Calculated properties

At the BLYP level, L21 Pd2MnSn shows a net spin moment of 1.04 μB per atom. In the lab, it shows a saturation moment per atom of 1.058 μB (saturation magnetisation). At the vdW-DF2 level, rutile-type manganese(II) fluoride (remark: in its own antiferromagnetic order) shows a net spin moment of 0.00 μB per atom. At the AM05 level, dicalcium cuprate [Immm] shows a net spin moment of 0.00 μB per atom. At the RPBE level, NaV2O4 [C2/c] shows a net spin moment of 0.43 μB per atom. According to DFT (PBEsol), 2-manganese tetraphosphide has a net spin moment of 0.00 μB per atom. According to r2SCAN+D3, C14 HfMn2 [P63/mmc] (remark: in its own antiferromagnetic order) has a net spin moment of 0.00 μB per atom. According to revPBE, MnV2O4 [Fd-3m] has a net spin moment of 0.14 μB per atom. As measured, it has a saturation moment per atom of 0.3 μB (spinel, 4.2 K). According to optB86b-vdW, Cu3Au-type ScPt3 has a net spin moment of 0.00 μB per atom. At the r2SCAN+D3 level, BaMn2Sb2 [I4/mmm] (remark: D3 may have made this false; in its own antiferromagnetic order) shows a net spin moment of 0.00 μB per atom. At the PBE+D3 level, orthorhombic chromium monoboride shows a net spin moment of 0.00 μB per atom. According to DFT-LDA, orthorhombic copper germanate (remark: in its own antiferromagnetic order) has a net spin moment of 0.00 μB per atom. According to SCAN, Th3Si2 [P4/mbm] has a net spin moment of 0.00 μB per atom.